- AlAu2LiZn (space group #156): r2SCAN formation energy from the elements -0.43 eV/atom
- PdSi2Zr2 (space group #71): r2SCAN+SOC formation energy from the elements -0.98 eV/atom
- BaK2HfSe3S (space group P1): BEEF-vdW formation energy from the elements -1.58 eV/atom
- AlCuGaNi (space group #99): MS0 formation energy from the elements -0.39 eV/atom
- O3SrTi (space group #148): r2SCAN+D3(BJ)-ATM formation energy from the elements -3.37 eV/atom; vs observed: O3SrTi (perovskite, Pm-3m): formation enthalpy -1653 kJ/mol (galvanic cell measurements)
- GaN6Sc2Zr3 (space group #12): PBEsol formation energy from the elements -1.64 eV/atom
- Al3In2N7Sc2 (space group #160): LDA (remark: doubtful: it includes the strain energy of another functional's geometry) formation energy from the elements -1.28 eV/atom
- Zn3PtSn8 (space group Pm-3m): LDA formation energy from the elements -0.05 eV/atom
- CoPS4 (space group #12): LDA (remark: doubtful: it includes the strain energy of another functional's geometry) formation energy from the elements -0.53 eV/atom
- TiVNi (space group I4mm): PBEsol formation energy from the elements -0.16 eV/atom
- Hg2SnGeAs2P2 (space group C2): r2SCAN formation energy from the elements -0.01 eV/atom
- Pt5AgSi (space group P4/mmm): MS-PBEl formation energy from the elements -0.27 eV/atom
- ordered Cu2ZnSiSe2.5S1.5 (space group #1): HSE06 formation energy from the elements -0.61 eV/atom
- KNa5H4F2 (space group Cmmm): r2SCAN formation energy from the elements -1.13 eV/atom
- GeLiP (space group #160): BEEF-vdW formation energy from the elements -0.19 eV/atom
- CMoNTa (space group #31): revTPSS (remark: doubtful: it includes the strain energy of another functional's geometry) formation energy from the elements -0.53 eV/atom
- ordered Ga0.8In0.2As (space group #119): PET-OMAD-S (machine-learned potential) formation energy from the elements -0.28 eV/atom
- ordered Cd0.4Hg0.4Zn0.2Te (space group #44): r2SCAN formation energy from the elements -0.41 eV/atom
- BeSe2 (space group #12): PBEsol formation energy from the elements -0.23 eV/atom
- Ni3PtN (space group Pm-3m): MACE-MPA-0 (machine-learned potential) formation energy from the elements 0.00 eV/atom
- Cu3Ge2Sc3Si (space group #189): HSE06 formation energy from the elements -0.74 eV/atom
- AgHfZr (space group #129): PBEsol formation energy from the elements -0.06 eV/atom
- AgCuFr2O3S (space group #8): SCAN (remark: doubtful: it includes the strain energy of another functional's geometry) formation energy from the elements -0.84 eV/atom
- Mn2Pt3Cu (space group P4/mmm): LDA (remark: doubtful: it includes the strain energy of another functional's geometry) formation energy from the elements -0.20 eV/atom
- MgRh2W (space group #123): PET-OMAD-S (machine-learned potential) formation energy from the elements -0.32 eV/atom
- RuSi2 (space group #123): HSE06 formation energy from the elements -0.54 eV/atom; vs observed: RuSi2 (phase not stated): formation enthalpy -0.231 eV/atom (298 K)
- MoRh2 (space group #63): HSE06 (remark: doubtful: it includes the strain energy of another functional's geometry) formation energy from the elements -0.27 eV/atom
- AuCu2La (space group #123): LDA formation energy from the elements 0.04 eV/atom
- CoGaNiZn (space group #119): LDA (remark: doubtful: it includes the strain energy of another functional's geometry) formation energy from the elements -0.32 eV/atom
- PPt5Si (space group #123): PBEsol formation energy from the elements -0.38 eV/atom
- ordered InGa0.5Al0.5NP (space group #38): PET-OMAD-S (machine-learned potential) formation energy from the elements -0.23 eV/atom
- Al2GaP3 (space group R3): PET-OMat-S (machine-learned potential) formation energy from the elements -0.55 eV/atom